We ran GW (G0W0@PBE) on 4H-ZnS (+1.6% biaxial strain in the (10-10) plane) and found that its calculated direct band gap is 3.179 eV. In experiments on unstrained ZnS (4H, P63mc), the band gap is 3.85 eV.
We ran PBE0 on 2H-CuInO₂ and found that its calculated direct band gap is 3.186 eV.
We ran PBE on NaAlSiO₄ [No. 173] and found that its calculated direct band gap is 4.120 eV.
When CdMg₂ZnTe₄ [No. 111] is calculated with WC, the calculated direct band gap is 1.465 eV.
When PbTi₂SnO₆ [No. 123] (at 9 GPa) is calculated with PBEsol, the calculated direct band gap is 1.147 eV.
When PbSrHf₂O₆ [No. 225] is calculated with PBE, the calculated direct band gap is 3.195 eV.
When AlNbO₄ [No. 115] (at 10 GPa) is calculated with GW (G0W0@PBEsol), the calculated direct band gap is 3.712 eV.
We ran HSE06 on CdGa₂PbO₆ [No. 148] (at 3 GPa) and found that its calculated direct band gap is 2.614 eV.
When layered LiCoO2 [R-3m] is calculated with PBEsol, the calculated direct band gap is 1.014 eV.
We ran HSE06@PBE on B₃As₂Sb [No. 156] (-0.8% uniaxial strain along [0001]) and found that its calculated direct band gap is 2.240 eV.
We ran HSE06 on Sn₄AsF₄Cl [No. 8] (at 1.5 GPa) (remark: doubtful: the step to a band edge, which was taken from another method's bands, may not hold here) and found that its calculated direct band gap is 0.769 eV.
We ran HSE06@PBE on an atomically thin sheet of ordered In₀.₅Ga₀.₅S (-3% biaxial strain in its plane) and found that its calculated direct band gap is 3.376 eV.
When La₂S₂Te [No. 139] is calculated with GW (G0W0@PBE), the calculated direct band gap is 1.918 eV.
When calcite-type GaBO₃ is calculated with mBJ, the calculated direct band gap is 5.875 eV.
When K₃RbSeS₄ [No. 160] is calculated with revTPSS, the calculated direct band gap is 1.387 eV.
We ran PBE0@PBE on Ge₂SiN₄ [No. 11] (+3% uniaxial strain along [001], other dimensions held) and found that its calculated direct band gap is 4.485 eV.
When wurtzite BeO (+1.6% uniaxial strain along [0001], other dimensions held) is calculated with HSE06@PBE, the calculated direct band gap is 9.319 eV. Experimentally, unstrained BeO (P63mc) has a band gap of 10.6 eV.
We ran PBE on Pb₃ZrTi₂O₉ [No. 99] (+3% biaxial strain in the (001) plane, other dimensions held) and found that its calculated direct band gap is 1.925 eV.
We ran GFN1-xTB (tight binding) on SnSi₆C₇ [No. 160] (-0.75% uniaxial strain along [0001]) and found that its calculated direct band gap is 2.734 eV.
We ran HSE03 on perovskite HgTiO₃ [No. 167] and found that its calculated direct band gap is 2.582 eV.
When wurtzite MgTe [P63mc] (at 6 GPa) is calculated with HSE06, the calculated direct band gap is 3.788 eV. When MgTe (β, wurtzite, P63mc) at ambient pressure is measured, the band gap is 3.49 eV (direct).
We ran PBE on MgZn3Sn2Si2N8 [C2] (-1.2% uniaxial strain along [100]) and found that its calculated direct band gap is 1.502 eV.
We ran LAK on 2H-SnS2 [P-3m1] (at 3 GPa) and found that its calculated direct band gap is 2.564 eV. Measurements on SnS2 (P-3m1) at ambient pressure find a smallest direct gap of 2.88 eV (optical measurement).
We ran HSE03 on t-ZrO₂ and found that its calculated direct band gap is 5.531 eV. Measurements on ZrO2 (tetragonal, P42/nmc) find a smallest direct gap of 5.87 eV (film, nanostructure, 5 nm layers in Al2O3 nanolaminate, Al2O3 absorption subtracted, optical transmission and reflection).
We ran PBE0 on wurtzite BP (-1% biaxial strain in the (0001) plane) and found that its calculated direct band gap is 4.462 eV. As measured, BP (F-43m) has a smallest direct gap of 4.25 eV (film, photo- and electroreflectance).
We ran PBE on YSc2GaN4 [P4/mmm] (-0.75% biaxial strain in the (001) plane) and found that its calculated direct band gap is 0.271 eV.
We ran PBEsol on γ-Ca₂SiO₄ [No. 62] (-4.5% biaxial strain in the (001) plane) and found that its calculated direct band gap is 4.493 eV.
We ran HSE06@PBE on TlBiSe₂ [No. 166] and found that its calculated direct band gap is 0.561 eV.
When a sheet of WSeTe (+2% biaxial strain in its plane) is calculated with HSE06@PBE, the calculated direct band gap is 1.554 eV.
We ran HSE06@PBE on Cd2Sb2O7 [Fd-3m] and found that its calculated direct band gap is 1.972 eV.
We ran HSE06@PBE on Cs₂LiGaH₄F₂ [No. 12] and found that its calculated direct band gap is 3.603 eV.
When Hf3SnO8 [Pmm2] is calculated with LDA, the calculated direct band gap is 2.552 eV.